DFT results

| Crystal | Symmetry | System | Functional | Remark | Result | experiment |
|---|---|---|---|---|---|---|
| CrB-type YSi | - | - | WC | - | volume 21.1 Å³/atom | - |
| rhombohedral Ti2B | R3m | - | GGA-PBEsol | - | formation energy -0.52 eV per atom | - |
| tetragonal ordered K0.75Rb0.25SrBi | I4mm | - | MACE-MPA-0 (machine-learned potential) | - | formation energy -0.65 eV per atom | - |
| tetragonal Zr3PdZn2 | P4/mmm | - | WC | doubtful: it includes the strain energy of another functional's geometry | formation energy -0.40 eV per atom | - |
| Ca6S5Se | C2/m | at 8 GPa | HISS | - | calculated minimum direct band gap 4.250 eV | - |
| cubic TiRhAs | F-43m | - | r²SCAN | - | volume 16.8 Å³/atom | TiRhAs (Pnma): volume 14.88 Å³/atom (diffraction) |
| rhombohedral ordered CaCd0.5Zn0.5Se2 | R3m | - | HSE | - | calculated minimum direct band gap 2.111 eV; directional harmonic mean hole mass ⟨1/m_h*⟩⁻¹ 0.525 m_e | - |
| TlSe-type In0.5Ga0.5Se | - | - | r²SCAN | - | volume 26.1 Å³/atom | - |
| trigonal Li3ErBi2 | P-3m1 | - | PBEsol+SOC | - | DOS near E_F (about ±0.2 eV) 1.373 states/eV per atom; maximum atom-resolved spin moment 2.326 μB; largest single-atom μ_orb (magnitude) 3.176 μB | - |
| orthorhombic Ag4Al | Immm | - | EAM (force field) | - | VRH shear modulus G 29.96 GPa; Hill-averaged Young's modulus 81.51 GPa; Poisson's ratio ν_H in the Hill approximation 0.360; longitudinal sound velocity v_l (polycrystalline) 3.903 km s⁻¹; polycrystalline transverse sound velocity 1.824 km s⁻¹; Debye temperature from elastic wave velocities 238.2 K | - |
| rhombohedral CuTlO2 | R-3m | - | r²SCAN+rVV10 | - | DOS near E_F (about ±0.2 eV) 0.469 states/eV per atom; average electron speed at the Fermi level 1.515 10⁵ m/s | - |
| orthorhombic GaO | Imm2 | - | SG4 | - | volume 15.4 Å³/atom | - |
| rhombohedral BaZn2Al | R-3m | - | HSE | - | Debye temperature from elastic wave velocities 226.4 K | - |
| orthorhombic Mg2Ir2Al | Immm | - | r²SCAN-L | doubtful: it includes the strain energy of another functional's geometry | formation energy -0.57 eV per atom | - |
| monoclinic CuAgS | C2/m | - | rVV10 | doubtful | a 8.886 Å; lattice parameter b 3.833 Å; unit-cell parameter c 6.427 Å; mean nearest-neighbour (NN) distance of copper for a coordination number of 6 2.559 Å | - |
| monoclinic Mg2Hf2GeO8 | C2 | - | r²SCAN+D3(BJ)-ATM | doubtful | effective mass of electrons 0.84 m_e | - |
| ScVO4 | Cmcm | - | DFT-LDA | doubtful: it includes the strain energy of another functional's geometry | formation energy -3.21 eV per atom | - |
| tetragonal Mo5Ru | P4/mmm | - | PET-MAD-S 1.6 (machine-learned potential) | - | volume 15.4 Å³/atom | - |
| monoclinic Na2MoO2S2 | C2/c | - | HSE12s | doubtful | effective mass of electrons 1.52 m_e | - |
| Mg2SSe | R-3m | -1% biaxial strain in the (0001) plane | PET-OMAD-S+D3(BJ) (machine-learned potential) | without LO-TO splitting | ω_max(Γ) 357 cm^-1 | - |
| orthorhombic Nb6Cu3Ag | Amm2 | ε_biax = -1.5% in the (010) plane | GGA-PBEsol | - | volume 15.5 Å³/atom | - |
| cubic Sr2Au | Fm-3m | - | GGA-PBEsol | - | volume 35.7 Å³/atom | - |
| orthorhombic BaMg2SeS2 | Immm | - | r²SCAN | - | formation energy -1.87 eV per atom | - |
| Na2Pt3Te4 | Fmmm | - | r²SCAN | - | ρ_calc 7.768 g/cm3; nearest-neighbor distance averaged over all atoms 2.781 Å; a 5.727 Å; lattice parameter b 12.62 Å; unit-cell parameter c 13.50 Å; average of the 15 shortest interatomic distances from the Na site 3.685 Å | - |